Sc2SbBi [P63/mmc], +1.5% biaxial strain in the (0001) plane | r²SCAN | lowest optical phonon at the zone centre (negative if imaginary) 56.78 cm⁻¹
cesium azide (CsN3) [P4/mmm] | PBEsol | elastic constant C13 11.09 GPa | elastic constant C33 51.93 GPa | elastic constant C44 1.53 GPa | Poisson's ratio (Hill average) 0.368
cubic boron arsenide, +2% [001] uniaxial strain | GFN1-xTB (tight binding) | energy relative to the unstrained cell 4.035 meV/atom | uniaxial stress, positive in tension 4.986 GPa
Sc2Co2Al [Immm] | PBEsol | lattice constant a 3.926 Å | lattice constant b 5.185 Å | lattice constant c 7.543 Å | density 5.078 g/cm³ | mean distance to the nearest neighbour 2.468 Å
WNi4 [I4/m] | MEAM (force field) | volume 11.7 Å³ per atom; vs experiment: volume 11.67 Å³/atom (diffraction)
SnPtSe4 [P2/m] | PBEsol | lowest optical phonon at the zone centre (negative if imaginary) 49.12 cm⁻¹
WRuCo2 [P4/mmm] | r²SCAN | volume 12.3 Å³ per atom
LaCuMnGe2 [I-4m2] | PET-OMat-S (machine-learned potential) | lowest optical phonon at the zone centre (negative if imaginary) 83.97 cm⁻¹
LiHBrI [Pm] | PBEsol (remark: doubtful) | hole mass (harmonic mean over directions) 0.677 m_e
ordered Si0.2Ge0.8 [R3m] | MS2 | formation energy 0.02 eV per atom
NaLaRuH6 [F-43m] | EV93 | electron effective mass 0.98 electron masses
double perovskite Ba2FeWO6 [Fm-3m] | r²SCAN | lattice constant a 8.094 Å | density 7.647 g/cm³ | mean distance to the nearest neighbour 2.144 Å; vs experiment: a = 8.135 Å (diffraction)
WAuSe4 [P2/m] | LDA | calculated band gap 0.00 eV
SbSe2S3F [P1], at the lattice parameters of AsSe2S3F | PET-MAD-S 1.6+D3(BJ) (machine-learned potential) (remark: without LO-TO splitting) | highest zone-center phonon 459 cm⁻¹
CoRu2Cu [P4/mmm] | r2SCAN+rVV10 | density of states within about 0.4 eV of the Fermi level 1.151 states/eV per atom | spin polarisation near the Fermi level 3.76 % | largest spin moment on one atom 1.406 μB
HfPtCu2 [P4/mmm] | SevenNet-l3i5 (machine-learned potential) | lowest optical phonon at the zone centre (negative if imaginary) 45.38 cm⁻¹
Zr4CuSnC2 [P-6m2] | PBEsol | density of states within about 0.2 eV of the Fermi level 0.657 states/eV per atom
In4Ga3AlP8 [P-4m2] | sX-LDA | calculated smallest direct gap 1.445 eV
CdPbSSe [P-6m2] | HSE06 | calculated band gap 1.05 eV
CuAl2-type AgIn2, under 0.5 GPa | r²SCAN | volume 22.3 Å³ per atom; vs experiment: AgIn2 (I4/mcm) at ambient pressure: volume 22.17 Å³/atom (diffraction)
Ti2Co [I4/mmm], under 4 GPa | HSE06 | magnetic moment 0.17 μB per atom
Ca2HfTaN4 [P2/m] | r²SCAN | calculated band gap 0.00 eV
L12 Ni3Mn [Pm-3m] | PBEsol | density of states within about 0.2 eV of the Fermi level 1.141 states/eV per atom | spin polarisation near the Fermi level 12.26 % | largest spin moment on one atom 3.060 μB; vs experiment: ordered moment 3.18 μB (for Mn, ordered alloy, average Mn moment)
L12 Fe3Ge, -0.8% biaxial strain parallel to (001) | mBEEF | density of states within about 0.2 eV of the Fermi level 0.497 states/eV per atom | mean Fermi velocity 4.470 10⁵ m/s | spin polarisation near the Fermi level 6.79 % | largest spin moment on one atom 2.575 μB | energy relative to the unstrained cell 0.408 meV/atom | mean in-plane stress, positive in tension -1.128 GPa; vs experiment: unstrained Fe3Ge (Pm-3m): ordered moment 2.2 μB (for Fe, by magnetisation measurements)